{"compound": "TiPdSi", "space_group": "P4/nmm, #129", "method": "r2SCAN meta-GGA", "ΔE_f [eV atom⁻¹]": -0.47}
{"compound": "Fe5CoPt6", "space_group": "Immm", "method": "DFT (PBEsol)", "average volume per atom [A^3/atom]": 13.4}
{"compound": "Nb2MnPt9", "space_group": "P4/mmm", "method": "HSE06 hybrid DFT", "remark": "doubtful: it includes the strain energy of another functional's geometry", "ΔE_f [eV atom⁻¹]": -0.76}
{"compound": "GaCoF6", "space_group": "R-3", "method": "WC", "density of states within about 0.2 eV of the Fermi energy [states/eV per atom]": 0.706, "spin polarisation of the electronic states near the Fermi level [%]": -100, "largest local spin magnetic moment μ_spin [μB]": 3.116}
{"compound": "AgCu2AsTe3S", "space_group": "Cm", "method": "MACE-MPA-0 (machine-learned potential)", "average volume per atom [A^3/atom]": 26.6}
{"compound": "HfPtO4", "space_group": "C2/m, #12", "method": "SevenNet-0+D3(BJ) (machine-learned potential)", "ΔE_f [eV atom⁻¹]": -1.89}
{"compound": "Pd3Sn", "space_group": "Fm-3m, #225", "system": "constrained to the Li3Sn lattice", "method": "DFT-LDA", "density of states within about 0.2 eV of the Fermi energy [states/eV per atom]": 0.469, "⟨v_F⟩ [10⁵ m/s]": 7.570, "stiffness matrix element C11 [GPa]": 123.6, "stiffness matrix element C12 [GPa]": 138.9, "stiffness matrix element C44 [GPa]": 66.26}
{"compound": "Nb2VSi2", "space_group": "P4/mbm, #127", "method": "r2SCAN meta-GGA", "density of states within about 0.2 eV of the Fermi energy [states/eV per atom]": 0.675}
{"compound": "SnPtSSe3", "space_group": "Pm, #6", "method": "HSE06+D3", "mass density [g/cm^3]": 7.055, "⟨d_NN⟩ [angstrom]": 2.480, "lattice parameter a [angstrom]": 5.771, "lattice parameter b [angstrom]": 3.714, "lattice constant c [angstrom]": 6.403, "∠(a, c) of the conventional cell [°]": 91.70}
{"compound": "orthorhombic SiSe2", "space_group": "Ibam, #72", "system": "-3% biaxial strain parallel to (001)", "method": "r²SCAN+D3(BJ)", "remark": "without LO-TO splitting", "highest Γ-point phonon frequency [cm⁻¹]": 507, "measured": "unstrained SiSe2 (bulk chain structure of edge-sharing tetrahedra, Ibam): highest zone-centre phonon 515 cm⁻¹ (Raman)"}
{"compound": "InY2Al4N7", "space_group": "R3m", "method": "DFT (PBEsol)", "conduction-band effective mass [mₑ]": 0.26}
{"compound": "ordered Zr0.5Ti0.5N", "space_group": "C2, #5", "method": "vdW-DF2", "density of states within about 0.4 eV of the Fermi energy [states/eV per atom]": 0.438}
{"compound": "tetragonal urea (CH4N2O)", "method": "DFT-LDA", "average volume per atom [A^3/atom]": 7.9, "measured": "volume 9.11 Å³/atom (293 K, diffraction)"}
{"compound": "Ni3CuAl3", "space_group": "R3m", "method": "EAM (force field)", "remark": "doubtful: it relaxed to a cell whose proportions differ from the given one's by over 8%", "average volume per atom [A^3/atom]": 13.4}
{"compound": "La3Ni2Sn7", "space_group": "Cmmm, #65", "system": "-2.4% [010] uniaxial strain", "method": "r2SCAN meta-GGA", "computed energy gap [eV]": 0.00}
{"compound": "Pd2InSn", "space_group": "Pmmm, #47", "method": "r2SCAN meta-GGA", "reflectance at 589 nm [%]": 64.28, "refractive index at 589 nm": 2.088, "optical extinction coefficient at a wavelength of 589 nm": 3.720, "refractive index at 193 nm": 1.128, "optical extinction coefficient at a wavelength of 193 nm": 2.107}
{"compound": "ordered RuSi0.75Ge0.25", "space_group": "R3, #146", "system": "+2.4% [1-100] uniaxial strain", "method": "r²SCANh", "remark": "doubtful", "computed direct band gap [eV]": 0.693}
{"compound": "ZrNb2ReS8", "space_group": "P3m1, #156", "system": "shear strain of +4.5% between the [1-100] and [11-20] directions", "method": "r²SCAN+D3(BJ)", "density of states within about 0.4 eV of the Fermi energy [states/eV per atom]": 0.535, "strain energy [meV atom⁻¹]": 4.335, "shear stress τ [GPa]": 1.824}
{"compound": "Rh2RuAl4", "space_group": "R3m, #160", "method": "MACE-MPA-0 (machine-learned potential)", "lowest optical phonon frequency at Γ (imaginary shown as negative) [cm⁻¹]": 43.09}
{"compound": "AgIn5", "space_group": "I4/mcm, #140", "method": "HSE12", "remark": "doubtful", "density of states within about 0.4 eV of the Fermi energy [states/eV per atom]": 0.309}
{"compound": "Hg7Se5Te2", "space_group": "R3m, #160", "system": "+0.75% biaxial strain parallel to (0001)", "method": "DFT (PBEsol)", "strain energy [meV atom⁻¹]": 0.830, "mean in-plane normal stress in the tension-positive convention [GPa]": 0.592}
{"compound": "CoNi3Pt4", "space_group": "I4/mmm, #139", "method": "DFT (PBEsol)", "ΔE_f [eV atom⁻¹]": -0.08}
{"compound": "Cu2BaNb2O7", "space_group": "I4/mmm, #139", "method": "MACE-MPA-0 (machine-learned potential)", "lowest optical phonon frequency at Γ (imaginary shown as negative) [cm⁻¹]": -117.3}
{"compound": "V4CrMn", "space_group": "P4/mmm", "system": "+1.2% biaxial strain in the (100) plane", "method": "DFT (PBEsol)", "average volume per atom [A^3/atom]": 12.4}